Q: What does HSE06 give for InGa3O6 in Cm?
A: The calculated smallest direct band-gap energy Eg,dir is 3.76 eV and the density is 6.11 g/cm^3.
When In0.5Ga1.5O3 (alloy, monoclinic beta-Ga2O3 type (dominant), C2/m) is measured, the band gap is 4.55 eV (film).

Task: estimate the r2SCAN result for a (1 0 0) slab of Ti5Te in C2/m, no. 12.
Answer: specific surface energy 1.39 J/m²

Q: What does the study of a defect (r2SCAN, against HSE06's band edges, with one trapped carrier's self-interaction removed) give for substitutional arsenic on the molybdenum site in Bi2Mo3O12 in P2_1/c, no. 14?
A: The defect formation energy (DFE) with EF at the center of the band gap, under defect-favoring growth conditions is 0.88 eV.

Task: estimate the r2SCAN+rVV10 result for YMoB4 in Pbam.
Answer: elastic shear modulus 202 GPa and E-modulus 466 GPa

Q: What does DD-RSH-CAM with spin-orbit coupling give for TlCdHfF7 in Cmcm, no. 63?
A: The calculated electronic band gap is 8.16 eV.

Task: estimate the r2SCAN result for a (1 1 1) slab of L12 ScIn3.
Answer: electron work function 4.09 eV

Task: estimate the r2SCAN+rVV10 result for YbNiSn in Pnma, no. 62.
Answer: density 9.84 g/cm^3, formation energy ΔEcp relative to the most competing phases -57 meV/atom, crystal binding energy relative to isolated atoms 4.16 eV atom⁻¹ and electronic density of states at the Fermi level N(EF) 1.00 per eV per atom

Task: estimate the r2SCAN+U result for Ba16NiSc7Mo8O48 in Fmmm, no. 69.
Answer: site magnetic moment (max.) 1.73 Bohr magnetons, μ_0M_s 0.00 T and energy change from FM to the most stable non-FM ordering -6 meV per magnetic atom

Task: estimate the HSEsol result for Cs16KCu15Se16 in C2/m, no. 12.
Answer: calculated electronic band gap 2.52 eV

Q: What does r2SCAN give for Zr4RhCu in P4/mmm, no. 123?
A: The density is 7.58 g/cm^3, the formation energy ΔEcp relative to the most competing phases is 25 meV/atom, the crystal binding energy relative to isolated atoms is 5.70 eV atom⁻¹ and the electronic density of states at the Fermi level N(EF) is 0.61 per eV per atom.

Task: estimate the r2SCAN result for a neutral calcium monovacancy in Ca2Pd4Ge3 in Cmcm, no. 63 (at the Ca-rich extreme).
Answer: formation enthalpy 3.01 eV

Q: What does r2SCAN give for a (1 0 0) slab of Sr3Mg2In9 in Immm, no. 71?
A: The adsorption energy of intact H2 (r²SCAN) is -0.09 eV.

Q: What does DD-RSH-CAM with spin-orbit coupling give for CsZr2(AsO4)3 in R-3c, no. 167?
A: The calculated DD-RSH-CAM direct–fundamental gap difference Eg,dir − Eg is 0.00 eV.

Task: estimate the G0W0@r2SCAN result for CdAl4As4S in Cm, no. 8.
Answer: calculated Eg (G0W0) 2.77 eV

Q: What does r2SCAN give for a (1 1 2) slab of MgAg2Au in I4/mmm, no. 139?
A: The electron work function is 4.38 eV.

Task: estimate the r2SCAN result for Rb16K7SrRh8Cl48 in Cm (remark: the magnetic order is undecided).
Answer: site magnetic moment (max.) 0.72 Bohr magnetons, μ_0M_s 0.00 T and energy change from FM to the most stable non-FM ordering 0.0 meV per magnetic atom

Q: What does r2SCAN give for a (1 2 0) slab of Be8Sn7GeAs12P4 in P1, no. 1 (remark: may be polar)?
A: The specific surface energy is 0.95 J/m².

Q: What does r2SCAN give for Mg3MoO6 in R3, no. 146?
A: The elastic shear modulus is 79 GPa and the E-modulus is 202 GPa.

Task: estimate the LDA result for TiV6W5 in Immm, no. 71 (compare: elements).
Answer: volume V calculated within the local density approximation (LDA) 13.86 Å3/atom, LDA-calculated formation enthalpy ΔHf at 0 K -0.066 eV atom⁻¹ and LDA max. site moment 0.00 Bohr magnetons

Task: estimate the r2SCAN+rVV10 result for Bi4HgSe7 in C2/m, no. 12.
Answer: calculated electronic band gap 0.78 eV

Q: What does HSE06 give for RbB3O5 in P2_12_12_1, no. 19?
A: The calculated electronic band gap is 7.21 eV.

Task: estimate the r2SCAN+rVV10 result for Zr3N2 in R-3c.
Answer: magnetization M 0.00 μ_B/atom

Task: estimate the r2SCAN result for a (0 0 1) slab of Ti4N3 in C2/m, no. 12.
Answer: specific surface energy 2.32 J/m²

Task: estimate the r2SCAN result for inverse spinel MgIn2S4 in Imma, no. 74.
Answer: E_f -1.05 eV atom⁻¹